Simulation summary

Tl2HfF6 (space group P-3m1)
functional: r2SCAN
ρ_calc: 7.51 g cm⁻³
E_compound − E_competing phases: 10 meV/atom
energy of cohesion: 4.92 eV per atom

Cs3MgH5 (space group I4/mcm)
functional: r2SCAN+rVV10
magnetization M: 0.00 Bohr magnetons per atom

RbCdF3 (space group R-3)
functional: r2SCAN
E_compound − E_competing phases: 56 meV/atom

Tl4Te3 (space group I-43d)
functional: a learned potential, quasi-harmonic to first order, on a structure that the potential relaxed and DFT didn't
MLIP-predicted CLTE at T = 300 K, averaged over the three axes: 32.9 ppm/K
average Grüneisen parameter at 300 K from a machine-learning potential: 2.76
MLIP-predicted isochoric thermal pressure coefficient at 300 K: 3.67 MPa/K
linear thermal expansion coefficient along the a axis at 300 K from a machine-learning potential: 32.9 ppm/K
linear thermal expansion coefficient along the b axis at 300 K from a machine-learned potential: 32.9 ppm/K
thermal expansion coefficient along the c axis at 300 K from a machine-learned potential: 32.9 ppm/K

NaErMg2 (space group Fm-3m)
functional: PBEsol
volume: 26.4 A^3/atom

KSrBiBr2 (space group P4/nmm)
functional: r2SCAN+rVV10
magnetization M: 0.00 Bohr magnetons per atom

CuBeScS3 (space group R3m)
functional: HSE06
theoretical min. direct gap: 2.64 eV

CuScO2 (space group P2/c)
functional: HSE06
theoretical min. direct gap: 2.93 eV
lab value: CuScO2 (3-layer polytype, R-3m): optical gap 3.88 eV (powder, UV-vis absorption spectra)

LiTa2S4 (space group P-3m1)
functional: PBEsol
room-temperature resistivity: 68.0 micro-ohm cm

CaPd2P2 (space group I4/mmm)
functional: r2SCAN
room-temperature resistivity: 20.1 micro-ohm cm

Na3Ir4Sb4 (space group I-43m)
functional: PBEsol
resistivity of a square wire of width 8 nm at 300 K: 83.3 micro-ohm cm

TlInSe2 (space group I4/mcm)
functional: a calculation of effective masses (r2SCAN on HSE06+D3's structure, without spin-orbit coupling)
hole effective mass in the lightest direction: 0.31 m₀
largest principal effective mass of holes: 1.40 m₀
vertical energy spacing from the valence band edge to the next band below: 1.19 eV
minimum interband spacing to the next-higher band over near-edge electron states: 1.43 eV
minimum splitting between the top two valence bands near the VBM: 1.14 eV
direction-averaged effective mass of electrons or holes, whichever is heavier (r2SCAN): 0.44 m₀

Pt3Ga (space group P4/mbm)
functional: anisotropic Eliashberg theory in r2SCAN
anisotropic Migdal–Eliashberg critical temperature T_c calculated with r²SCAN: 0.1 K

MoSi (space group Pm-3m)
functional: r2SCAN
volume: 13.9 A^3/atom

SnGeSe2 (space group R3m)
functional: r2SCAN
enthalpy of formation: -0.28 eV per atom

NiAs-type IrTe
functional: r2SCAN+rVV10
magnetization M: 0.00 Bohr magnetons per atom

Heusler DyPd2In
functional: PBEsol
mean linear thermal expansion coefficient at 300 K (full QHA, PBEsol): 17.6 ppm/K
proportion of the positive thermal expansion contribution cancelled by negative-Grüneisen phonons at 300 K in PBEsol: 0.0 %

Na2Li2SeS (space group P-6m2)
functional: r2SCAN+rVV10
volume: 18.5 A^3/atom

RbZr3C2O2 (space group P3m1), wavelength: 633, thickness: 10
functional: PBEsol, for the best-conducting or the mean polarisation
lowest plasmon energy ħω_p (highest-conductivity or averaged polarization): 1.25 eV
photon energy at which the interband ε_2 reaches 1 for the best-conducting or the mean polarization: 1.34 eV

BaMg2RhH8 (space group Pmmm), wavelength: 633, thickness: 10
functional: PBEsol
CIELAB b*: -8
C*_ab: 18
solar absorptance α_s (flat surface): 62 %
luminous transmittance in daylight (10 nm film): 91 %
hyperbolic window width ΔE: 0.06 eV
reflectance contrast between polarisations at 633 nm: 26 points

Si2(CN2)N2 (space group Aea2)
functional: r2SCAN
enthalpy of formation: -0.77 eV per atom

ZrTe3 (space group P2_1/m)
functional: optB86b-vdW
theoretical E_gap: 0.00 eV
lab value: band gap 0 eV (monoclinic, a metal, no gap)

PbI2 (space group Fd-3m)
functional: r2SCAN
clamped-ion permittivity ε_∞ computed with the r2SCAN functional: 5.38
lab value: PbI2 (P-3m1): electronic permittivity 5.9 (along c, infrared reflectivity)

SiS4 (space group I-42d)
functional: r2SCAN
highest Γ-point phonon frequency without LO–TO splitting: 636 cm⁻¹
Raman efficiency of the most intense line between 120 and 400 cm⁻¹: 47.6 10⁻⁹ per cm and steradian
combined scattering efficiency of all Raman peaks from 120 to 400 cm⁻¹ (longitudinal optical phonons omitted): 133.6 10⁻⁹ per cm and steradian
integrated intensity of the strongest Raman peak between 120 and 400 cm⁻¹ relative to the whole spectrum: 1 %